First-principles data

With rev-vdW-DF2, we obtain for LiSbO2 (space group P4mm, no. 99) (-0.8% axial strain in the [110] direction) a volume per atom of 14.7 Å³ per atom.
With EAM (force field), we obtain for FePdNiPt (space group P4/mmm, no. 123) (-1.2% (001) biaxial strain) a volume per atom of 13.0 Å³ per atom.
With AM05, we obtain for ScAlO3 (space group R3c, no. 161) (external pressure of 2 GPa) a volume per atom of 9.7 Å³ per atom. In experiments on ScAlO3 (Pnma) at ambient pressure, the volume is 9.30 Å³/atom (293 K, diffraction).
With PBEsol, we obtain for ThSbTe (space group P4/nmm) a volume per atom of 28.9 Å³ per atom.
With PBEsol, we obtain for MoSb2 (space group Pnnm) (+0.8% biaxial strain in the (001) plane) a volume per atom of 22.9 Å³ per atom.
Calculations on HfTi6C7 (space group R-3m, no. 166) (external pressure of 4 GPa) with PBE yield a volume per atom of 10.4 Å³ per atom.
With MACE-MPA-0 (machine-learned potential), we obtain for YInSi2O7 (space group C2, no. 5) a volume per atom of 12.9 Å³ per atom.
Calculations on HfZrNb2O8 (space group P2/m, no. 10) (+1.6% axial strain in the [001] direction) with PBE yield a volume per atom of 10.8 Å³ per atom.